Computed values

[a learned potential, harmonic, on a structure that the potential relaxed and DFT didn't] MoO₂F₂ (R3c): wavenumber of the lowest-lying q = 0 optical phonon computed with an ML potential (negative for an unstable mode) = 56 cm^-1, maximum phonon frequency at Γ from a machine-learned interatomic potential (no NAC) = 1032 cm^-1, lowest vibrational wavenumber among modes that double the unit cell (machine-learned force field, negative when imaginary) = 28 cm^-1, imaginary soft-mode frequency from an ML potential (most negative value, 0 if none) = 0 cm^-1, MLIP maximum phonon frequency = 1032 cm^-1, average phonon frequency from a machine-learning interatomic potential = 379 cm^-1
[a learned potential, harmonic, on a structure that the potential relaxed and DFT didn't] Pb₃SbF₉ (P4/nmm): wavenumber of the lowest-lying q = 0 optical phonon computed with an ML potential (negative for an unstable mode) = 29 cm^-1, maximum phonon frequency at Γ from a machine-learned interatomic potential (no NAC) = 521 cm^-1, lowest vibrational wavenumber among modes that double the unit cell (machine-learned force field, negative when imaginary) = 19 cm^-1, imaginary soft-mode frequency from an ML potential (most negative value, 0 if none) = 0 cm^-1, MLIP maximum phonon frequency = 539 cm^-1, average phonon frequency from a machine-learning interatomic potential = 186 cm^-1
[a learned potential, harmonic, on a structure that the potential relaxed and DFT didn't] V₄W₅O₂₅ (I4̄): wavenumber of the lowest-lying q = 0 optical phonon computed with an ML potential (negative for an unstable mode) = -156 cm^-1, maximum phonon frequency at Γ from a machine-learned interatomic potential (no NAC) = 1065 cm^-1, lowest vibrational wavenumber among modes that double the unit cell (machine-learned force field, negative when imaginary) = -157 cm^-1, imaginary soft-mode frequency from an ML potential (most negative value, 0 if none) = -157 cm^-1, MLIP maximum phonon frequency = 1109 cm^-1
[a learned potential, harmonic, on a structure that the potential relaxed and DFT didn't] LiBiSiS₄ (P4/nnc): wavenumber of the lowest-lying q = 0 optical phonon computed with an ML potential (negative for an unstable mode) = -12 cm^-1, maximum phonon frequency at Γ from a machine-learned interatomic potential (no NAC) = 541 cm^-1, lowest vibrational wavenumber among modes that double the unit cell (machine-learned force field, negative when imaginary) = -39 cm^-1, imaginary soft-mode frequency from an ML potential (most negative value, 0 if none) = -39 cm^-1, MLIP maximum phonon frequency = 542 cm^-1
[a learned potential, harmonic, on a structure that the potential relaxed and DFT didn't] MoO₃ (P31c): wavenumber of the lowest-lying q = 0 optical phonon computed with an ML potential (negative for an unstable mode) = 96 cm^-1, maximum phonon frequency at Γ from a machine-learned interatomic potential (no NAC) = 990 cm^-1, lowest vibrational wavenumber among modes that double the unit cell (machine-learned force field, negative when imaginary) = 51 cm^-1, imaginary soft-mode frequency from an ML potential (most negative value, 0 if none) = 0 cm^-1, MLIP maximum phonon frequency = 990 cm^-1, average phonon frequency from a machine-learning interatomic potential = 418 cm^-1; vs expt.: MoO3 (alpha, orthorhombic layered, Pnma): highest zone-centre phonon 992 cm⁻¹ (300 K, micro-Raman)
[a learned potential, harmonic, on a structure that the potential relaxed and DFT didn't] CsNbO₂F₂ (Amm2): wavenumber of the lowest-lying q = 0 optical phonon computed with an ML potential (negative for an unstable mode) = 48 cm^-1, maximum phonon frequency at Γ from a machine-learned interatomic potential (no NAC) = 716 cm^-1, lowest vibrational wavenumber among modes that double the unit cell (machine-learned force field, negative when imaginary) = -54 cm^-1, imaginary soft-mode frequency from an ML potential (most negative value, 0 if none) = -54 cm^-1, MLIP maximum phonon frequency = 985 cm^-1
[a learned potential, harmonic, on a structure that the potential relaxed and DFT didn't] Ni3InGeSi (P-6m2), element: In: wavenumber of the lowest-lying q = 0 optical phonon computed with an ML potential (negative for an unstable mode) = 65 cm^-1, maximum phonon frequency at Γ from a machine-learned interatomic potential (no NAC) = 375 cm^-1, lowest vibrational wavenumber among modes that double the unit cell (machine-learned force field, negative when imaginary) = 56 cm^-1, imaginary soft-mode frequency from an ML potential (most negative value, 0 if none) = 0 cm^-1, MLIP maximum phonon frequency = 401 cm^-1, average phonon frequency from a machine-learning interatomic potential = 194 cm^-1
[a learned potential, harmonic, on a structure that the potential relaxed and DFT didn't] BaNi8 (P-3), element: Ba: wavenumber of the lowest-lying q = 0 optical phonon computed with an ML potential (negative for an unstable mode) = -18 cm^-1, maximum phonon frequency at Γ from a machine-learned interatomic potential (no NAC) = 298 cm^-1, lowest vibrational wavenumber among modes that double the unit cell (machine-learned force field, negative when imaginary) = -18 cm^-1, imaginary soft-mode frequency from an ML potential (most negative value, 0 if none) = -18 cm^-1, MLIP maximum phonon frequency = 303 cm^-1
[a learned potential, harmonic, on a structure that the potential relaxed and DFT didn't] CuNOF4 (P-1): wavenumber of the lowest-lying q = 0 optical phonon computed with an ML potential (negative for an unstable mode) = 50 cm^-1, maximum phonon frequency at Γ from a machine-learned interatomic potential (no NAC) = 2349 cm^-1, lowest vibrational wavenumber among modes that double the unit cell (machine-learned force field, negative when imaginary) = 30 cm^-1, imaginary soft-mode frequency from an ML potential (most negative value, 0 if none) = 0 cm^-1, MLIP maximum phonon frequency = 2356 cm^-1, average phonon frequency from a machine-learning interatomic potential = 374 cm^-1
[a learned potential, harmonic, on a structure that the potential relaxed and DFT didn't] Na₂W₂O₇ (Ima2): wavenumber of the lowest-lying q = 0 optical phonon computed with an ML potential (negative for an unstable mode) = 62 cm^-1, maximum phonon frequency at Γ from a machine-learned interatomic potential (no NAC) = 1008 cm^-1, lowest vibrational wavenumber among modes that double the unit cell (machine-learned force field, negative when imaginary) = 26 cm^-1, imaginary soft-mode frequency from an ML potential (most negative value, 0 if none) = 0 cm^-1, MLIP maximum phonon frequency = 1011 cm^-1, average phonon frequency from a machine-learning interatomic potential = 359 cm^-1
[a learned potential, harmonic, on a structure that the potential relaxed and DFT didn't] CaPd₃H₄ (Pbam): wavenumber of the lowest-lying q = 0 optical phonon computed with an ML potential (negative for an unstable mode) = -261 cm^-1, maximum phonon frequency at Γ from a machine-learned interatomic potential (no NAC) = 1523 cm^-1, lowest vibrational wavenumber among modes that double the unit cell (machine-learned force field, negative when imaginary) = -298 cm^-1, imaginary soft-mode frequency from an ML potential (most negative value, 0 if none) = -298 cm^-1, MLIP maximum phonon frequency = 1531 cm^-1
[a learned potential, harmonic, on a structure that the potential relaxed and DFT didn't] Gd₂TiGeO₇ (Imma): wavenumber of the lowest-lying q = 0 optical phonon computed with an ML potential (negative for an unstable mode) = 47 cm^-1, maximum phonon frequency at Γ from a machine-learned interatomic potential (no NAC) = 774 cm^-1, lowest vibrational wavenumber among modes that double the unit cell (machine-learned force field, negative when imaginary) = 52 cm^-1, imaginary soft-mode frequency from an ML potential (most negative value, 0 if none) = 0 cm^-1, MLIP maximum phonon frequency = 795 cm^-1, average phonon frequency from a machine-learning interatomic potential = 362 cm^-1